Simulation summary

Q: What does N12 give for a nanosheet of Cl3MoN [P-1, triclinic] (1 ML)?
A: The E_vac − E_VBM is 7.6 eV.

Q: What does HISS+SOC give for a (100)-oriented AgBaBi surface [P4/nmm, tetragonal] (slab thickness = 12.4 Å)?
A: The electron affinity is 2.9 eV.

Q: What does HSE06 give for the (001) surface of CaRhBi [Pnma] (15.9 Å film) (remark: doubtful: the cells may differ in a second way, such as a distortion that only some of them made, so their differences needn't come from the stated change)?
A: The E_vac − E_F is 2.7 eV.

Q: What does r2SCAN give for a Bi_Mo center in Al5Mo [P6_322, hexagonal] (1 out of 8)?
A: The mean density of states in a window of roughly ±0.4 eV centred on E_F is 0.299 states/eV per atom.

Q: What does r²SCAN+D3(BJ) give for a neutral Mg-on-Pd antisite (12-fold site) in MgPd5Ga [P4/mmm] (28-atom cell, from the pure elements)?
A: The formation energy E_f is -1.3 eV.

Experiment gives Co3NPd (Pm-3m) an ordered moment of 1.2 μB (film, for Co, magnetometry).
Task: estimate the vdW-DF-cx result for Co3NPd [Pm-3m, cubic].
Answer: mean density of states in a window of roughly ±0.4 eV centred on E_F 1.168 states/eV per atom, spin polarisation near the Fermi level -58.60 % and largest single-site spin moment (m_max) 1.524 μ_B

Task: estimate the r²SCAN+rVV10+SOC result for a Pt_Cu center (site 1 of 2) in Cu6NiZn [P4/mmm, tetragonal] (1 out of 24) (remark: doubtful: it includes the strain energy of another functional's geometry).
Answer: substitutional energy -0.5 eV

Q: What does HSE12s give for a (110)-oriented ClKORb2 surface [Cmcm, orthorhombic] (slab thickness = 3.9 Å)?
A: The calculated bandgap energy is 1.8 eV.